rhombohedral CdCr₂O₆V (R3, #146), R3 order with 100% unlike pairs
functional: r²SCAN
length of lattice vector a: 5.126 angstrom
c-axis lattice parameter: 13.73 angstrom
ρ: 5.793 g cm⁻³
⟨d_NN⟩: 1.959 angstrom

tetragonal AsBi₂ClSe (I-4m2, #119), at 2 GPa
functional: r²SCAN
length of lattice vector a: 4.538 angstrom
c-axis lattice parameter: 13.09 angstrom
ρ: 7.485 g cm⁻³
⟨d_NN⟩: 2.971 angstrom
shortest Se–neighbor distance in the first coordination shell: 3.586 angstrom
longest center-to-vertex distance in the Se coordination polyhedron: 3.981 angstrom

monoclinic Cu₂GeSTe₃Zn (Cm, #8), +1.2% biaxial strain in the (001) plane
functional: r²SCAN
length of lattice vector a: 8.328 angstrom
b-axis lattice constant: 8.403 angstrom
c-axis lattice parameter: 7.048 angstrom
ρ: 5.635 g cm⁻³
⟨d_NN⟩: 2.412 angstrom
shortest Cu–neighbor distance in the first coordination shell: 2.280 angstrom

orthorhombic AgAl₄Au₃O₈ (Imm2, #44)
functional: r²SCAN
length of lattice vector a: 2.895 angstrom
b-axis lattice constant: 24.48 angstrom
c-axis lattice parameter: 5.011 angstrom
ρ: 8.742 g cm⁻³
⟨d_NN⟩: 1.961 angstrom

cubic CPbY₃ (Pm-3m, #221)
functional: r²SCAN
length of lattice vector a: 4.908 angstrom
ρ: 6.825 g cm⁻³
⟨d_NN⟩: 2.657 angstrom
shortest Y–neighbor distance in the first coordination shell: 2.454 angstrom
longest center-to-vertex distance in the Y coordination polyhedron: 2.454 angstrom

rhombohedral Cl₆PtSr (R-3m, #166)
functional: r²SCAN+D3(BJ)
remark: doubtful
length of lattice vector a: 9.689 angstrom

triclinic AgCdCuGeSe₂Te₂ (P1, #1), -1% uniaxial strain along [010]
functional: r²SCAN
length of lattice vector a: 6.111 angstrom
b-axis lattice constant: 6.045 angstrom
c-axis lattice parameter: 7.246 angstrom
ρ: 5.841 g cm⁻³
⟨d_NN⟩: 2.511 angstrom
shortest Ag–neighbor distance in the first coordination shell: 2.622 angstrom

WRu8 (I4/mmm)
functional: r²SCAN
length of lattice vector a: 8.089 angstrom
c-axis lattice parameter: 3.800 angstrom
ρ: 13.25 g cm⁻³
⟨d_NN⟩: 2.672 angstrom

trigonal BrCa₂H₃ (P-3m1, #164), +1.6% uniaxial strain along [0001]
functional: HSE
length of lattice vector a: 3.898 angstrom
c-axis lattice parameter: 6.990 angstrom
ρ: 2.944 g cm⁻³
⟨d_NN⟩: 2.448 angstrom
shortest H–neighbor distance in the first coordination shell: 2.265 angstrom
longest center-to-vertex distance in the H coordination polyhedron: 2.592 angstrom
experiment: unstrained BrCa2H3 (P-3m1): a = 3.914, c = 6.97 Å (cell quoted from ICSD entry 420928)

orthorhombic Bi₂O₂S (Pnnm, #58), +1% biaxial strain in the (100) plane
functional: HSE
length of lattice vector a: 3.876 angstrom
b-axis lattice constant: 12.04 angstrom
c-axis lattice parameter: 3.874 angstrom
ρ: 8.851 g cm⁻³
⟨d_NN⟩: 2.361 angstrom
shortest O–neighbor distance in the first coordination shell: 2.200 angstrom
experiment: Bi2O2S (Pnnm): a = 3.874 Å (X-ray diffraction, on the paper's own axes)

monoclinic GeN₈Si₂Ti₃ (Cm, #8), at 10 GPa
functional: HSE
length of lattice vector a: 10.13 angstrom
b-axis lattice constant: 5.723 angstrom
c-axis lattice parameter: 5.635 angstrom
ρ: 4.786 g cm⁻³
⟨d_NN⟩: 1.820 angstrom
mean radius of the first coordination shell around the titanium site: 1.984 angstrom

tetragonal Al₅CoNbTi₃ (P4mm, #99), -2% uniaxial strain along [001]
functional: r²SCAN
length of lattice vector a: 2.828 angstrom
c-axis lattice parameter: 18.83 angstrom
ρ: 4.744 g cm⁻³
⟨d_NN⟩: 2.704 angstrom
shortest Co–neighbor distance in the first coordination shell: 2.435 angstrom
longest center-to-vertex distance in the Co coordination polyhedron: 2.439 angstrom

tetragonal CuHfPd (I4mm, #107)
functional: r²SCAN
length of lattice vector a: 3.379 angstrom
c-axis lattice parameter: 8.359 angstrom
ρ: 12.13 g cm⁻³
⟨d_NN⟩: 2.763 angstrom

IrSnTe4 (P2/m)
functional: r²SCAN+rVV10
length of lattice vector a: 5.538 angstrom
b-axis lattice constant: 4.076 angstrom
c-axis lattice parameter: 7.256 angstrom
ρ: 8.332 g cm⁻³
⟨d_NN⟩: 2.713 angstrom
β (conventional cell): 91.85 °

tetragonal Al₂FeIr₂MnNb₂ (P-4m2, #115), +1.5% biaxial strain in the (001) plane
functional: GGA-PBEsol
length of lattice vector a: 4.344 angstrom
c-axis lattice parameter: 5.976 angstrom
ρ: 10.82 g cm⁻³
⟨d_NN⟩: 2.634 angstrom
shortest Fe–neighbor distance in the first coordination shell: 2.631 angstrom
longest center-to-vertex distance in the Fe coordination polyhedron: 2.634 angstrom

monoclinic C₁₀H₄N₂S₂ (P2₁/c, #14), +3% biaxial strain in the (010) plane
functional: r²SCAN+D3(BJ)
length of lattice vector a: 3.935 angstrom
b-axis lattice constant: 9.507 angstrom
c-axis lattice parameter: 12.14 angstrom
ρ: 1.583 g cm⁻³
⟨d_NN⟩: 1.238 angstrom
shortest S–neighbor distance in the first coordination shell: 1.707 angstrom
experiment: C10H4N2S2 (P21/c): a = 3.908, b = 9.883, c = 12.009 Å (single crystal, 293 K, single-crystal X-ray diffraction, on the paper's own axes)